Simulation summary

Cr2NbTe6 (No. 162) by PBEsol (remark: not the ground state) → density of states within about 0.2 eV of the Fermi level 0.574 states/eV per atom, spin polarisation near the Fermi level 13.80 %, largest spin moment on one atom 2.544 μB, magnetocrystalline anisotropy (positive for an easy axis) -0.189 meV/atom, magnetocrystalline anisotropy per volume (positive for an easy axis) -1.210 MJ/m³, orbital moment of the most magnetic element 0.009 μB
Sc2Fe3Ir (No. 166), spins parallel by PBEsol → volume 14.2 Å³ per atom
α-magnesium sesquicarbide, +2% biaxial strain in the (001) plane by r²SCANh → calculated smallest direct gap 3.289 eV
InGa3N4 (No. 160) by r²SCAN → elastic constant C33 369.8 GPa, elastic constant C44 73.24 GPa, Poisson's ratio (Hill average) 0.284, Vickers hardness (empirical estimate) 13.32 GPa, longitudinal speed of sound in a polycrystal 6.797 km/s, transverse speed of sound in a polycrystal 3.731 km/s
Sr2Ti2SnO8 (No. 12) by HSE06 → mean distance from the Sr site to its 6 nearest neighbours 2.504 Å
Al4BAs5 (I-4m2) by GFN1-xTB (tight binding) → lowest optical phonon at the zone centre (negative if imaginary) 14.97 cm⁻¹
Ca3Ag2Ga (No. 123), -1% biaxial strain in the (100) plane by LDA → density of states within about 0.2 eV of the Fermi level 0.618 states/eV per atom
Rb2NbBr6 (No. 225) by LDA (remark: doubtful: it includes the strain energy of another functional's geometry) → formation energy -1.59 eV per atom
wurtzite ZnS (P63mc), started as wurtzite by HSE06 → calculated smallest direct gap 3.367 eV, energy relative to the P63mc structure 1.33 meV/atom; vs measured: band gap 3.91 eV (2H, 2 K, gap at Gamma)
Sr2Ta2O7 (strontium pyrotantalate) (No. 36), +3% biaxial strain in the (001) plane by r²SCAN → lattice constant a 4.084 Å, lattice constant b 28.18 Å, lattice constant c 5.600 Å, density 6.691 g/cm³, mean distance to the nearest neighbour 2.066 Å, shortest distance from Sr to its first shell of neighbours 2.523 Å; vs measured: Sr2Ta2O7 (Cmc21): a = 3.94, b = 27.15, c = 5.692 Å (diffraction, on the paper's own axes)
Co2NiIn (No. 123) by LDA → magnetic moment 0.69 μB per atom
GaTaO4 (P1) by HSE06 → formation energy -2.52 eV per atom
Co2Ni12CuAg (No. 65) by SevenNet-0 (machine-learned potential) → volume 11.3 Å³ per atom
Au4CuIn (No. 216) by LDA → volume 18.1 Å³ per atom
zircon-type ScVO4 (I41/amd) by MS2 → formation energy -3.01 eV per atom
V3Ti2Se7Te3 (No. 156), on the lattice of Hf3Ti2Se7Te3 by r²SCAN+rVV10 → density of states within about 0.4 eV of the Fermi level 0.589 states/eV per atom, spin polarisation near the Fermi level 57.02 %, largest spin moment on one atom 1.629 μB
Nb2MoS8 (No. 12) by r²SCAN → formation energy -0.51 eV per atom
Ba2Fe2OSe2Cl2 (No. 139) by r²SCAN → bulk modulus 58 GPa
CrCu5 (No. 8) by r²SCAN → calculated band gap 0.00 eV
HfMoW2O10 (No. 8) by PBEsol → volume 13.6 Å³ per atom
Bi2O2Se (bismuth oxyselenide) (No. 139), -0.75% uniaxial strain along [100] by LDA → energy relative to the unstrained cell 0.455 meV/atom, uniaxial stress, positive in tension -0.962 GPa
L10 TiIr, +1.6% uniaxial strain along [110], other dimensions held by r²SCAN+rVV10 → calculated band gap 0.00 eV; vs measured: unstrained TiIr (phase not stated): band gap 0 eV (a metal, no gap)
Nb2SnS6 (No. 12) by r²SCAN-L (remark: doubtful: it includes the strain energy of another functional's geometry) → formation energy -0.92 eV per atom
VAu2 (No. 63) by HSE06 → magnetic moment 0.00 μB per atom